C14 ScMn2 (10-10) in P63/mmc, no. 194, 12.6 Å thick film by r²SCAN (remark: doubtful) -> average DOS within approximately ±0.2 eV of the Fermi level 0.910 states/eV per atom
W3GeSi5 (010) in Fmm2, no. 42, 6.9 Å thick film by r2SCAN+rVV10 -> calculated bandgap 0.0 eV
SbNbS4 in P2/m, no. 10, free-standing 2D crystal, 3 layers thick by GGA-PBE -> workfunction 5.6 eV
SnSi3 in R3m, (11-20) surface, 8.1 Å film, hydrogen-capped by r²SCAN -> calculated bandgap 1.4 eV
PdTeSe in P3m1, no. 156 by GGA-PBE -> lattice parameter a 3.957 Å, lattice constant c 5.019 Å, crystal density 7.636 g/cm³, nearest-neighbor distance averaged over all atoms 2.634 Å, shortest interatomic distance d_min 2.608 Å
C40 MoSi2 (0001), 11.0 Å thick film by rev-vdW-DF2 -> workfunction 4.5 eV [expt.: MoSi2 (I4/mmm): work function = 4.73 eV]
Fe3CoB2 (110) in Fmm2, no. 42, 7.2 Å thick film by GGA-PBE -> surface energy 2.6 J/m^2
Sc3InN4 (100) in I4/mmm, no. 139, 11.3 Å thick film by DFT-LDA (remark: doubtful: it includes the strain energy of another functional's geometry) -> surface energy 1.4 J/m^2
HfSnSi2O8 in I-4m2, no. 119, point defect B_Si (site 1 of 2), 25% B-doped by GGA-PBE -> total magnetic moment per cell 1 μB, largest local spin magnetic moment μ_spin 0.166 μB
Pb2Al3GaO8 in P1, no. 1 by DFT-LDA (remark: doubtful) -> m_e* 1.06 m_e
Sr4Hf4Pb4BiAs in P1, no. 1 by GGA-PBE -> mean separation ⟨d⟩ between arsenic and its 6 closest neighbors 2.965 Å
Ta2O5 in Pmmn, no. 59, point defect N_O (site 3 of 3), 5% N-doped by HSE06@PBE -> calculated HOMO-LUMO energy gap ΔE_HL 2.430 eV, total magnetic moment per cell 1 μB, largest local spin magnetic moment μ_spin 0.246 μB
MoVSeTe3 in P3m1, no. 156, point defect Sb_Te (site 1 of 3), 1 out of 12 by rev-vdW-DF2 -> average DOS within approximately ±0.4 eV of the Fermi level 0.581 states/eV per atom, spin polarization near the Fermi level -14.15 %, total magnetic moment per cell 3.12 μB, largest local spin magnetic moment μ_spin 0.782 μB
SnI2 in R-3m by HSE06@PBE -> calculated bandgap 2.3 eV [expt.: SnI2 (C2/m): optical gap = 2.57 eV (the direct exciton band, at 13 K, by polarised reflectivity, on a single crystal)]
MgSnBi2 in R3m, neutral Cu interstitial, 28-atom cell by GGA-PBE -> largest host-atom relaxation distance 0.142 Å
Si3C2Ge (100) in I-4m2, no. 119, 4.9 Å thick film by GGA-PBE -> surface energy 1.3 J/m^2
L12 Pt3Fe (111), 6.7 Å thick film by GGA-PBEsol (remark: not the ground state) -> workfunction 5.5 eV
PdAg2, film, in (001) orientation,, around 9 Å thick, {110} surface in the parent cubic setting, substitutional Li on the outermost Ag sites by GGA-PBE -> nearest-neighbor distance averaged over all atoms 2.651 Å, vertical distance between the top and bottom atoms 6.688 Å, distance from a substituted site to the nearest host atom in the film 2.604 Å
MgZn3O4 in Pm, no. 6 by HSE06@PBE -> calculated bandgap 3.1 eV [expt.: Mg0.25Zn0.75O (alloy, wurtzite, P63mc): band gap = 3.8 eV (film, 300 K, optical absorption)]
GaAlBi2 in P-4m2, no. 115 by r²SCAN -> calculated bandgap 0.0 eV
Mn3ZnF8 in P2/m, no. 10 by GGA-PBEsol -> largest local spin magnetic moment μ_spin 4.499 μB
WMoTe4 in P-6m2, neutral W interstitial, 24-atom cell, from the pure elements by DFT-LDA (remark: doubtful: it includes the strain energy of another functional's geometry) -> formation energy E_f 2.5 eV
2H-AgGaO2, point defect N_O, 25% N-doped by PBE+D3 -> total magnetic moment per cell 1 μB, largest local spin magnetic moment μ_spin 0.796 μB
PbCdSeTe (11-20) in R3m, no. 160, 6.4 Å thick film by HSEsol -> calculated E_g^dir 2.436 eV